Simulation summary

BaCaGa in P-1, triclinic by PBEsol → average volume per atom 33.9 A^3/atom
Mg<sub>2</sub>Ni in I4/mcm, tetragonal by PBEsol → average volume per atom 16.7 A^3/atom [lab value: Mg2Ni (P6222): volume 17.25 Å³/atom (diffraction)]